Formula	Symmetry	System	Theory	Remark	Result	experiment
PtSi2	Fm-3m, no. 225	-	hybrid DFT (HSE06)	-	computed band-gap energy 0.00 eV	-
Al3GaSb2Bi2	Fmm2, no. 42	-	PET-OMat-S (machine-learned potential)	-	cell volume per atom 31.9 Å³/atom	-
Al2SnO5	Cmcm, no. 63	-	rigid-ion Morse (force field)	-	lowest zone-centre optic mode frequency (negative when imaginary) 92.59 cm^-1	-
Hf2WPd	P4/mmm, no. 123	-	rev-vdW-DF2	-	density of states N(E) averaged over approximately EF ± 0.2 eV 0.664 states/eV per atom; Fermi velocity averaged over the Fermi surface 4.554 10⁵ m/s	-
CuZrSn	P63mc	-	PET-OMat-S (machine-learned potential)	-	incompressibility 102 GPa	-
Fe2PtPd	P4/mmm, no. 123	-	DFT (r2SCAN)	-	lowest zone-centre optic mode frequency (negative when imaginary) 107.7 cm^-1	-
Ti3MoN4	P-6m2, no. 187	-	DFT (PBEsol)	-	enthalpy of formation -1.42 eV/atom	-
MgHg2ZnTe4	P-4m2, no. 115	same cell size and shape as CdHg2ZnTe4	r2SCAN+rVV10+SOC	-	computed Eg^dir 0.516 eV	-
delafossite CuScO2	R-3m, no. 166	-	DFT (PBEsol)	without LO-TO splitting	highest Γ-point phonon frequency 600 cm^-1	-
BaMg2SbBi	P3m1, no. 156	-	MS-B86bl	-	electron effective mass m* 0.32 mₑ	-
Sr3CaS4	Pm-3m, no. 221	-	HSE06+BSE	-	BSE refractive index at 589 nm 2.398	-
CdBeZn2S4	P3m1	-	LC-ωPBE	-	incompressibility 84 GPa	-
In2Sb2TeSe5	Pm, no. 6	-	HISS	doubtful: it includes the strain energy of another functional's geometry	enthalpy of mixing ΔH_mix from the R3m end members InSbTe3 and InSbSe3 21.05 meV/atom	-
Na6Ga2As3P	Cm, no. 8	-	DSH	-	computed Eg^dir 1.848 eV	-
2H-MoTe2	P63/mmc	-1% uniaxial strain along [1-100]	hybrid DFT (HSE06)	-	computed Eg^dir 1.444 eV	MoTe2 (P63/mmc): smallest direct gap 1.06 eV (roughly, as the A exciton's energy, at an unstated temperature, by spectroscopic ellipsometry, on exfoliated multilayer flakes)
Nb2BSb	P63/mmc	-	DFT (LDA)	-	enthalpy of formation -0.51 eV/atom	-
Sc6Bi3SbTe2	C2, no. 5	-	DFT (r2SCAN)	-	average bond length from Sb to its 6 closest atoms 2.924 angstrom; average bond length from Bi to its 6 closest atoms 2.978 angstrom	-
HfZrSnC	P-6m2, no. 187	-	BEEF-vdW	-	density of states N(E) averaged over approximately EF ± 0.2 eV 0.402 states/eV per atom	-
Ca3La3AlGa2Si3	C2, no. 5	-	DFT (PBEsol)	-	lowest zone-centre optic mode frequency (negative when imaginary) 89.80 cm^-1	-
CH	P-3m1	-	MN12-SX	-	computed Eg^dir 4.355 eV	-
La3Y3Zn3AlTl2	Imm2, no. 44	-	MACE-MPA-0 (machine-learned potential)	-	G_VRH 22.78 GPa; Young's modulus E in the Hill approximation 59.59 GPa; Poisson's ratio (Voigt–Reuss–Hill average) 0.308; polycrystalline P-wave velocity 3.463 km/s; vt (polycrystal) 1.825 km/s; elastic Debye temperature θD 203.5 K	-
CdMn4Se4Te	Cm, no. 8	same cell size and shape as CdZn4Se4Te	DFT (PBEsol)	-	magnetic moment 1.91 μB/atom	-
MgAg2PbSe4	I-42m	-	hybrid DFT (HSE06)	doubtful	computed band-gap energy 0.28 eV	-
TaRhCoCu	F-43m, no. 216	-	hybrid DFT (HSE06)	-	incompressibility 241 GPa	-
HgZnC4N4S4	I-4, no. 82	-	vdW-DF3-opt1	doubtful: it relaxed to a cell whose proportions differ from the given one's by over 8%	enthalpy of formation 0.08 eV/atom	-
SrCaNI	P-3m1, no. 164	(0001) plane strained biaxially by -1.5%	DFT (r2SCAN)	-	unit-cell edge length a 3.847 angstrom; c-axis length 15.14 angstrom; density 4.595 g/cm³; mean NN distance 2.740 angstrom; minimum first-shell distance around Sr 2.599 angstrom; longest Sr–neighbour distance in the first coordination sphere 2.599 angstrom	-
GaAl5	P-6m2, no. 187	-	r2SCAN+SOC	-	cell volume per atom 16.2 Å³/atom	-
L12 Ni3Fe	-	-	hybrid DFT (HSE06)	-	computed band-gap energy 0.00 eV	-
TaWV2C4	P2/m, no. 10	-	hybrid DFT (HSE06)	-	computed band-gap energy 0.00 eV	-
In2B2P3Sb	R3m	-	hybrid DFT (HSE06)	doubtful	computed band-gap energy 0.36 eV	-
Nb3VC2Si2	Pm, no. 6	-	SevenNet-l3i5 (machine-learned potential)	-	incompressibility 172 GPa	-
Cd3Zn5S6Se2	P3m1, no. 156	-	DFT (PBEsol)	-	cell volume per atom 21.9 Å³/atom	-